First-principles data

compound, space group, system, method, remark, atomic volume [Å³/atom], lab value
GeNi₂Pd₂Si, P4mm, -, PET-OMat-S (machine-learned potential), -, 13.3, -
IrMoTaV, F4̄3m, -, WC, -, 15.0, -
Mg₂O₅Sc₂, P6₃/mmc, -, rigid-ion Morse (force field), -, 12.6, -
AuO₂Pt, P2/m, -2% uniaxial strain parallel to [001], SevenNet-0 (machine-learned potential), -, 14.6, -
CaH₂, Fm3̄m, under biaxial strain of -0.5% in the (001) plane, DFT-LDA, -, 12.4, unstrained CaH2 (Pnma): volume = 11.98 Å³/atom (diffraction)
As₂CrMn, Pmn2₁, under biaxial strain of -0.5% in the (100) plane, HSE06 hybrid DFT, doubtful: it relaxed to a cell whose proportions differ from the given one's by over 8%, 17.6, -
AlRu₅Ti₄, P4/mmm, +1.2% uniaxial strain parallel to [100], r2SCAN meta-GGA, -, 14.3, -
C₃H₂₀N₄O₁₀, Fmm2, under an applied pressure of 3 GPa, rVV10, -, 7.4, C3H20N4O10 (Fmm2) at ambient pressure: volume = 8.10 Å³/atom (diffraction)
As₆Ga₄In₃Sb, Cm, under biaxial strain of +2% in the (001) plane, r2SCAN meta-GGA, -, 26.7, -
Ca3PSb, Pmmn, -, PET-OMAD-S (machine-learned potential), -, 27.9, -
AlCuSe₄Sn, Imma, -, r2SCAN meta-GGA, -, 22.3, -
Cu₃Na₃S₆Sb₂Se₂, P1, -, GGA-PBEsol, -, 23.5, -
Al₂CoCu₃Hf₂, P3m1, -1.6% uniaxial strain parallel to [112̄0], HSE06 hybrid DFT, -, 14.8, -
Bi₂CaSr₂, Cmc2₁, under biaxial strain of +1% in the (001) plane, r2SCAN meta-GGA, doubtful: it relaxed to a cell whose proportions differ from the given one's by over 8%, 39.6, -
Ge₃HfLa₂Rh₄, P4̄m2, -, r2SCAN meta-GGA, -, 19.2, -
AgAl₂LiSe₈Sn₂, Imm2, +0.5% uniaxial strain parallel to [001], r2SCAN meta-GGA, -, 23.7, -